Y3Al2 (P42/mnm): theory against experiment

### Lattice constant a
| source | value | notes |
|---|---|---|
| PBE | 8.244 Å | calculated |
| measured | 8.239 Å | - |

### Formation energy
| source | value | notes |
|---|---|---|
| r²SCAN | -0.397 eV/atom | calculated |
| measured | -234.4 kJ/mol, or -0.4859 eV/atom | formation enthalpy, Calvet calorimetry |

### Lattice constant c
| source | value | notes |
|---|---|---|
| PBE | 7.63 Å | calculated |
| measured | 7.648 Å | - |